DFT results

[GGA-PBEsol] Ir2Ca2O5 (space group #55): lowest Γ-point phonon frequency excluding acoustic modes (imaginary reported as negative) = 48.90 1/cm
[GGA-PBE] Hf2TaC3 (space group I4/mmm): DOS within ~0.2 eV of EF = 0.216 states/eV per atom
[GGA-PBEsol] lithium metagallate (space group #166), lattice parameters set to LiInO2 values: lowest Γ-point phonon frequency excluding acoustic modes (imaginary reported as negative) = -95.66 1/cm, average electronic part of the relative permittivity = 4.173, polarization-averaged long-wavelength refractive index = 2.043, birefringence Δn (ne − no) = -0.263; vs measured: unstrained LiGaO2 (Pna21): electronic permittivity = 2.9 (along b, spectroscopic ellipsometry), refractive index = 1.7617 (single crystal, at 620 nm, greatest principal value)
[HSE06@PBE] SnSi2GeO8 (space group #1): calculated Eg = 5.14 eV
[GGA-PBE] PbZnAg2S4 (space group #121), (100)-plane biaxial strain: +1.2%: strain energy per atom = 0.905 meV per atom, avg. in-plane stress (+ = tension) = 0.528 GPa
[PBE+U] KNaMnF6 (space group P321): atomic volume = 16.5 Å³ per atom
[PET-OMat-S (machine-learned potential)] WInAl5O12 (space group #1), (001)-plane biaxial strain: +1%: strain energy per atom = 1.464 meV per atom, avg. in-plane stress (+ = tension) = 2.341 GPa
[GGA-PBEsol] InGaPSb (space group Pm), -2.25% uniaxial strain along [100]: atomic volume = 26.6 Å³ per atom
[MEAM (force field)] 2H-carborundum (remark: without LO-TO splitting): highest-frequency Γ mode without LO–TO splitting = 1250 1/cm; vs measured: SiC (3C (zinc blende), F-43m): highest zone-centre phonon = 797.5 cm⁻¹ (292 K, FTIR reflectance)
[PBE+D3(BJ)] Zn2Ca (space group #191), (0001)-plane biaxial strain: +2%: DOS within ~0.2 eV of EF = 0.661 states/eV per atom, average electron speed at the Fermi level = 5.680 10⁵ m/s
[LDA] AlIn2AsSb2 (space group #44), (100)-plane biaxial strain: +1.2%: calculated Eg = 0.00 eV
[GGA-PBEsol] Cd5SeTe4 (space group #160): enthalpy of formation = -0.40 eV atom⁻¹
[LDA] Ge2OS (space group P-4m2): atomic volume = 16.6 Å³ per atom
[GFN1-xTB (tight binding)] In3P2As (space group P3m1): atomic volume = 27.0 Å³ per atom
[r²SCAN] Cd2HgS3 (space group I-4m2), -1% biaxial strain in the (001) plane (remark: without LO-TO splitting): highest-frequency Γ mode without LO–TO splitting = 287 1/cm
[GGA-PBEsol] MnCo2NiB4 (space group Pm): atomic volume = 7.7 Å³ per atom